Computed values

Calculations on Ag with revPBE yield a V/N of 18.4 Å3/atom. Experiment gives Ag (Fm-3m) a volume of 17.05 Å³/atom (293 K, diffraction).

Calculations on VTaSi2 (Pmmm) (at 5 GPa) with GGA-PBE yield a V/N of 14.0 Å3/atom.

Calculations on monoclinic Ga2Li2Se3S (Cm) with PET-MAD-S 1.6 (machine-learned potential) yield a V/N of 22.4 Å3/atom.

With GGA-PBEsol, we obtain for tetragonal ordered Zr0.5Hf0.5O2 (P-4m2) (biaxial ε∥ = -1%, (001) plane) a V/N of 10.8 Å3/atom.

Calculations on tetragonal AgZr2 (I4/mmm) with optB88-vdW yield a V/N of 21.3 Å3/atom. In the lab, it shows a volume of 21.08 Å³/atom (diffraction).

Calculations on CaF2-type CoSi2 (ε_[111] = +2.4%, uniaxial) with GFN1-xTB (tight binding) yield a V/N of 13.8 Å3/atom. When unstrained CoSi2 (Fm-3m) is measured, the volume is 12.87 Å³/atom (diffraction).

With GGA-PBE, we obtain for tetragonal MnLaC2 (P41) a V/N of 14.3 Å3/atom.

Calculations on chalcopyrite InCuSe2 (ε_[001] = +1%, uniaxial) with PET-OMAD-S (machine-learned potential) yield a V/N of 24.1 Å3/atom. When unstrained InCuSe2 (I-42d) is measured, the volume is 24.29 Å³/atom (diffraction).

With GGA-PBEsol, we obtain for rhombohedral WGa3Al3O12 (R3) a V/N of 9.5 Å3/atom.

Calculations on Sr2CoWS6 (Fm-3m) with GGA-PBE yield a V/N of 20.8 Å3/atom.

With r2SCAN meta-GGA, we obtain for Si5CGe4 (R3m) a V/N of 19.1 Å3/atom.

With GGA-PBE, we obtain for tetragonal TlTe (I4/mcm) a V/N of 35.1 Å3/atom. Measurements on TlTe (P42/nmc) find a volume of 31.97 Å³/atom (diffraction).

With SevenNet-0 (machine-learned potential), we obtain for cubic GaMnPt2 (Fm-3m) a V/N of 15.1 Å3/atom.

Calculations on tetragonal Co3Fe13 (P4/mmm) with GGA-PBEsol yield a V/N of 11.0 Å3/atom.

With PET-MAD-S 1.6 (machine-learned potential), we obtain for tetragonal PbMg2Ca (P4/mmm) a V/N of 27.8 Å3/atom.

With PET-OMat-S (machine-learned potential), we obtain for orthorhombic NbTa2HfC4 (Cmmm) (ε_[100] = -1.5%, uniaxial) a V/N of 11.5 Å3/atom.